DFT results

- Hf3PbSe8 (Cmmm, No. 65): DFT (PBEsol) V/N 27 Å³/atom
- Cd3Zn5S5Se3 (Cm), +1.6% uniaxial strain along [010]: Stillinger-Weber (force field) V/N 23 Å³/atom
- ZrHf (P-6m2, No. 187), under 1.5 GPa: DFT (PBE) V/N 23 Å³/atom
- IrRuO4 (P2_1/c, No. 14), (001) plane strained biaxially by -1.5%: DFT (PBEsol) V/N 9 Å³/atom
- Ga3Al4PAs6 (Cm), +2% biaxial strain in the (100) plane: PET-MAD-S 1.6 (machine-learned potential) V/N 23 Å³/atom
- V2Hf3Se6Te4 (P3m1, No. 156): PBE+D3(BJ) V/N 24 Å³/atom
- Sn2SSe3 (P-3m1, No. 164), (0001) plane strained biaxially by -1%: PBE+D3(BJ) V/N 25 Å³/atom
- barium metatitanate (BaTiO3) (Amm2, No. 38), (100) plane strained biaxially by +2.4%: r2SCAN meta-GGA V/N 14 Å³/atom; vs experiment: unstrained BaTiO3 (Amm2): volume = 12.87 Å³/atom (diffraction)
- Ni2Pt3Fe5 (P4/mmm, No. 123), (100) plane strained biaxially by -3%: SevenNet-0 (machine-learned potential) V/N 13 Å³/atom
- Sn2Ag3Ni3 (Pm, No. 6): DFT (PBEsol) V/N 15 Å³/atom
- YMgKH6 (P3m1, No. 156): MACE-MPA-0 (machine-learned potential) V/N 11 Å³/atom
- Zr2ScKO6 (Pmm2, No. 25): MACE-MPA-0 (machine-learned potential) V/N 15 Å³/atom
- Pd3Pt3Fe2 (P4mm, No. 99): EAM (force field) V/N 14 Å³/atom
- NiPtCoFe3 (P4mm, No. 99): DFT (PBEsol) V/N 12 Å³/atom
- SiGe (Pmma), -3% biaxial strain in the (100) plane: DFT (PBE) V/N 21 Å³/atom
- CoAuLa2Sb4 (P-4m2, No. 115), (001) plane strained biaxially by +1.5%: PET-OMat-S (machine-learned potential) V/N 26 Å³/atom
- HgCd3STe3 (Imm2, No. 44): Stillinger-Weber (force field) V/N 31 Å³/atom
- TiZrHf2N4 (P2/m, No. 10): DFT (PBEsol) V/N 11 Å³/atom
- MgLa2BiO6 (R-3), at 4 GPa: revPBE+D3(BJ) V/N 14 Å³/atom
- paraelectric antimony sulphoiodide (Pnma, No. 62): rev-vdW-DF2 V/N 30 Å³/atom; vs experiment: volume = 29.49 Å³/atom (diffraction)
- WMoO6 (P4mm, No. 99): DFT-LDA V/N 13 Å³/atom
- WTa2CN2 (Amm2, No. 38): rev-vdW-DF2 V/N 11 Å³/atom
- SnSi2GeO8 (P-4m2, No. 115): rigid-ion Morse (force field) V/N 21 Å³/atom
- Co2CaSrO5 (Pmmm, No. 47), (001) plane strained biaxially by -0.8%: DFT (PBEsol) V/N 11 Å³/atom